Computed values

Q: What does revPBE give for HfZr2CN2 (Imm2) (+3.6% shear strain between [010] and [100])?
A: The density of states within about 0.2 eV of the Fermi level is 0.277 states/eV per atom.

Task: estimate the r²SCAN result for O6SnSr2Ti (Fm-3m) (remark: doubtful).
Answer: hole mass (harmonic mean over directions) 1.114 m_e

Task: estimate the LDA result for RbNa5S6 (Amm2) (-1.5% biaxial strain in the (010) plane).
Answer: volume 22 Å³/atom

Q: What does PBEsol give for O6PbSr2Zr (Fm-3m) (remark: doubtful)?
A: The hole mass (harmonic mean over directions) is 1.252 m_e.

Q: What does PBE give for O6PbRe2 (R-3m) (-2.4% [0001] uniaxial strain)?
A: The volume is 13 Å³/atom.

Task: estimate the HSE06@PBE result for 1T-S2Sn ([11-20] axis strained by -3%, remaining dimensions unchanged).
Answer: calculated band gap 2.0 eV
Experimentally, unstrained S2Sn (2H, P-3m1) has a band gap of 2.2 eV (indirect).

Q: What does LDA give for InGaAl2P4 (Cm) (remark: doubtful: it includes the strain energy of another functional's geometry)?
A: The energy of formation is -0.4 eV/atom.

Q: What does PBEsol give for Ge3Se3Sn2Te2 (R3m) ([010] axis strained by +2.4%, remaining dimensions unchanged)?
A: The mean distance to the nearest neighbour is 2.828 Å, the shortest distance from Sn to its first shell of neighbours is 2.849 Å and the longest distance from Sn to its first shell of neighbours is 3.161 Å.

Q: What does PBEsol give for CdSe (F-43m) (on the lattice of CdS)?
A: The bulk modulus is 93 GPa.
When unstrained CdSe (P63mc) is measured, the bulk modulus is 55 GPa.

Q: What does GW (G0W0@PBE) give for β-O3Te?
A: The calculated band gap is 2.8 eV.
Experimentally, O3Te (R-3c) has an optical gap of 3.1 eV (at an unstated temperature, by diffuse reflectance).

Task: estimate the r²SCAN result for ClK4P (R-3m) (remark: without LO-TO splitting).
Answer: top optical phonon 225 cm-1

Q: What does rev-vdW-DF2 give for C3Ge2Si4Ta (R3m)?
A: The calculated band gap is 0.0 eV.